{"formula": "BiInS3", "sg": "P21/m", "case": "electrons", "xc": "HSE06 with spin–orbit coupling", "maximum PF/τ at 300 K [×10¹⁰ W/(m K² s)]": 3.2, "maximum PF/τ at 600 K [×10¹⁰ W/(m K² s)]": 9.1, "maximum PF/τ at 900 K [×10¹⁰ W/(m K² s)]": 14}
{"formula": "1T-HfS2", "sg": "P-3m1", "xc": "r²SCAN+rVV10", "average linear CTE at 100 K [ppm/K]": 8.4, "average linear CTE at 200 K [ppm/K]": 11.2, "average linear CTE at 300 K [ppm/K]": 12.1, "average linear CTE at 400 K [ppm/K]": 12.5, "average linear CTE at 500 K [ppm/K]": 12.7, "average linear CTE at 700 K [ppm/K]": 12.8}
{"formula": "Ca3CuIrO6", "sg": "C2/c", "xc": "r²SCAN and HSE06", "ν of the strongest IR band [cm^-1]": 521, "intensity of the strongest IR band [km/mol]": 1200, "total infrared intensity [km/mol]": 7455, "highest polar LO phonon frequency [cm^-1]": 672}
{"formula": "TlGe3TaO9", "sg": "P-6c2", "measured": "highest zone-centre phonon = 985 cm⁻¹ (powder, Raman)", "xc": "r²SCAN", "remark": "without LO-TO splitting", "top zone-centre optical mode [cm^-1]": 988}